{"formula": "Ag2Sr2PSb", "sg": "P-6m2, no. 187", "xc": "DFT (r2SCAN)", "calculated band gap [eV]": 0.00}
{"formula": "ZnMgSSe", "sg": "P63mc, no. 186", "xc": "DFT (r2SCAN)", "onset of strong absorption (10 per μm) [eV]": 3.714, "reflectance at 589 nm [%]": 17.05, "refractive index at 589 nm": 2.406, "extinction coefficient at 589 nm": 0.000, "refractive index at 193 nm": 2.691, "extinction coefficient at 193 nm": 1.515}
{"formula": "Kr", "sg": "Fm-3m, no. 225", "case": "at 2 GPa", "xc": "DFT (r2SCAN)", "mean electron mass [m_e]": 0.41, "observed": "Kr (solid, Fm-3m) at ambient pressure: electron mass = 0.5 m_e (from Wannier series of methyl iodide impurity, impurity absorption spectra)"}
{"formula": "Cu2SrO2", "sg": "I41/amd, no. 141", "case": "+1.5% (110) biaxial strain", "xc": "LDA (VWN)", "calculated smallest direct gap [eV]": 1.704, "observed": "unstrained Cu2SrO2 (tetragonal, I41/amd): band gap = 3.3 eV (direct)"}
{"formula": "NbRu5Al4", "sg": "P4/mmm", "case": "at 5 GPa", "xc": "LAK", "density of states within about 0.2 eV of the Fermi level [states/eV per atom]": 0.550}
{"formula": "Ga7As6Sb", "sg": "R3m", "xc": "DFT (r2SCAN)", "remark": "doubtful: the gap is so narrow that the bands may be crossed or inverted", "calculated smallest direct gap [eV]": 0.036}
{"formula": "Zn2Au4MnLi", "sg": "P4/mmm, no. 123", "case": "keeping the MnFeAu4Zn2 lattice", "xc": "DFT (PBEsol)", "density of states within about 0.2 eV of the Fermi level [states/eV per atom]": 0.370, "spin polarisation near the Fermi level [%]": -18.02, "largest spin moment on one atom [μB]": 3.774}
{"formula": "Ni4Pt4Fe", "sg": "I4/mmm, no. 139", "xc": "DFT (r2SCAN)", "density of states within about 0.2 eV of the Fermi level [states/eV per atom]": 0.620, "spin polarisation near the Fermi level [%]": -47.82, "largest spin moment on one atom [μB]": 3.286}
{"formula": "AlGa2Sb3", "sg": "Cm, no. 8", "xc": "HSE06@PBE", "calculated smallest direct gap [eV]": 0.800}
{"formula": "Sc2Ge2S7", "sg": "C2/m, no. 12", "xc": "DFT (r2SCAN)", "mean distance from the S site to its first shell of neighbours [Å]": 2.209}
{"formula": "FeIn4", "sg": "Im-3m", "xc": "PBEsol+SOC", "remark": "doubtful", "density of states within about 0.2 eV of the Fermi level [states/eV per atom]": 0.414}
{"formula": "Ti2CaSrO6", "sg": "P4/mmm, no. 123", "case": "keeping the SrCaHf2O6 lattice", "xc": "DFT (r2SCAN)", "calculated smallest direct gap [eV]": 2.128}
{"formula": "C4H4I2CdN2", "sg": "C2/c, no. 15", "xc": "rVV10", "energy of formation [eV/atom]": -0.20}
{"formula": "IrRu3W4", "sg": "Fmm2, no. 42", "xc": "SG4", "volume [Å³/atom]": 14.6}
{"formula": "NbHf2S3Te3", "sg": "P3m1, no. 156", "case": "-3% (0001) biaxial strain", "xc": "DFT (r2SCAN)", "density of states within about 0.2 eV of the Fermi level [states/eV per atom]": 0.465}
{"formula": "C10H22MnN4O16P4", "sg": "P-1, no. 2", "xc": "rev-vdW-DF2+U", "largest spin moment on one atom [μB]": 4.666}
{"formula": "BaSrCa4P2Bi2", "sg": "I4mm, no. 107", "xc": "WC", "remark": "doubtful", "hole mass (harmonic mean over directions) [m_e]": 0.426}
{"formula": "Ti3Zr3CN2", "sg": "P31m, no. 157", "xc": "hybrid DFT (HSE06)", "net moment [μB/atom]": 0.23}
{"formula": "W3Mo4", "sg": "Fmm2", "case": "+0.8% uniaxial strain along [001]", "xc": "EAM (force field)", "volume [Å³/atom]": 15.8}
{"formula": "LiO2Br", "sg": "P42/ncm, no. 138", "xc": "HSE06+D3", "volume [Å³/atom]": 14.3}
{"formula": "Cu2NiRh3", "sg": "P4mm, no. 99", "xc": "PBEsol+SOC", "density of states within about 0.2 eV of the Fermi level [states/eV per atom]": 1.293}
{"formula": "β-quartz SiO2", "xc": "evGW0@r2SCAN", "calculated smallest direct gap [eV]": 9.504, "observed": "SiO2 (P42/mnm): optical gap = 8.75 eV (single crystal, 290 K, optical absorption threshold)"}
{"formula": "Ir3NbV2", "sg": "P4/mmm, no. 123", "xc": "SevenNet-0 (machine-learned potential)", "energy of formation [eV/atom]": -0.50}
{"formula": "CClN", "sg": "Pmmn, no. 59", "xc": "DD-r2SCANH", "calculated smallest direct gap [eV]": 9.934}
{"formula": "SnGeBi4Se8", "case": "sheet", "xc": "vdW-DF3-opt2", "remark": "doubtful", "work function [eV]": 5.80}
{"formula": "C3H6Te", "sg": "P21/c, no. 14", "xc": "HSE06+D3(BJ)", "remark": "doubtful: it includes the strain energy of another functional's geometry", "energy of formation [eV/atom]": 0.06}
{"formula": "WRuO5", "sg": "Amm2, no. 38", "case": "-0.75% (100) biaxial strain", "xc": "DFT (r2SCAN)", "density of states within about 0.2 eV of the Fermi level [states/eV per atom]": 0.240, "energy relative to the unstrained cell [meV/atom]": 2.938, "mean in-plane stress, positive in tension [GPa]": -4.306}
{"formula": "UPtIn", "sg": "P-62m", "xc": "DFT (r2SCAN)", "density of states within about 0.2 eV of the Fermi level [states/eV per atom]": 1.141, "spin polarisation near the Fermi level [%]": 62.05, "largest spin moment on one atom [μB]": 2.374}
{"formula": "Hg7Se6Te", "sg": "R3m, no. 160", "case": "at 1 GPa", "xc": "Stillinger-Weber (force field)", "volume [Å³/atom]": 28.3}
{"formula": "Rh", "sg": "Fm-3m, no. 225", "case": "-1% axial strain in the [110] direction", "xc": "DFT (PBEsol)", "volume [Å³/atom]": 13.4, "observed": "unstrained Rh (Fm-3m): volume = 13.75 Å³/atom (diffraction)"}
{"formula": "GaHf4O8", "sg": "F-43m, no. 216", "case": "-1.5% (001) biaxial strain", "xc": "vdW-DF3-opt2", "density of states within about 0.4 eV of the Fermi level [states/eV per atom]": 0.224}
{"formula": "Ti3MoAl2", "sg": "P-3m1", "xc": "hybrid DFT (HSE06)", "calculated band gap [eV]": 0.00}